| Crystal | Symmetry | Case | Theory | Remark | Result | measured |
|---|---|---|---|---|---|---|
| alpha-germanium nitride | - | -2.4% [11-20] uniaxial strain | r2SCAN | - | static relative permittivity 9 | Ge3N4 (phase not stated): static permittivity = 6.5 (film) |
| Na2CuAsS4 | I-42m | on the lattice of Na2CuSbS4 | PET-OMat-S (machine-learned potential) | without LO-TO splitting | highest optical phonon frequency at Γ 345 cm⁻¹ | - |
| TlLi2PO4 | I-42m, tetragonal | -1% [100] uniaxial strain | LDA+SOC | - | lowest ω_opt(Γ) (< 0 if imaginary) 61.60 cm⁻¹ | - |
| Sn2HgMgAs4 | I-4, tetragonal | - | LAK | - | theoretical band gap Eg 0.4 eV | - |
| MoRh6Al | P4/mmm | - | HSE06 | - | theoretical band gap Eg 0.0 eV | - |
| B5N4P | Imm2, orthorhombic | - | PET-OMAD-S (machine-learned potential) | - | formation energy per atom -0.9 eV atom⁻¹ | - |
| Ti3AlC2 (titanium aluminum carbide 312) | P63/mmc, hexagonal | - | r2SCAN | - | ab-plane electron-phonon resistivity at room temperature 12.33 uOhm cm; phonon-limited resistivity along the c axis at room temperature 64.83 uOhm cm; e-ph coupling constant 0.198; electronic mean free path at room temperature 12.23 nm | resistivity = 35.3 μΩ cm (polycrystal, 300 K), resistivity = 99 μΩ cm (ceramic, along c) |
| Pt2Ru4MoTa | I4/mmm, tetragonal | - | SevenNet-l3i5 (machine-learned potential) | - | volume 15 A^3/atom | - |
| AlZnAgSc | F-43m, cubic | - | r2SCAN | - | D(E) averaged from about 0.2 eV below to about 0.2 eV above EF 0.282 states/eV per atom; mean Fermi speed 8.504 10⁵ m/s | - |
| CdPb3S2Se2 | R3m, rhombohedral | - | PET-OMat-S (machine-learned potential) | - | formation energy per atom -0.5 eV atom⁻¹ | - |
| anatase-type TaNO | - | - | LDA | - | volume 13 A^3/atom | TaNO (P21/c): volume = 10.76 Å³/atom (diffraction) |
| CsKMg2Sb2 | P4mm | - | PET-OMat-S+D3(BJ) (machine-learned potential) | - | volume 33 A^3/atom | - |
| SrBaI3Cl | R3m, rhombohedral | - | PBEsol | - | harmonic average of the effective mass of holes over crystal directions 0.859 m_0; max. Γ phonon freq. (computed cell) 133.4 cm⁻¹ | - |
| SnZnCu2Se2S2 | Pmn21, orthorhombic | - | r2SCAN | - | max. Γ phonon freq. (computed cell) 327.8 cm⁻¹; ΔE_mix vs. Pmn21 Cu2ZnSnS4 and Pmn21 Cu2ZnSnSe4 8.098 meV per atom | - |
| CuAgPS4 | I-4, tetragonal | - | HSE06 | - | volume 22 A^3/atom | - |
| Ba4AsP11 | P1 | - | LDA | - | theoretical band gap Eg 1.3 eV | - |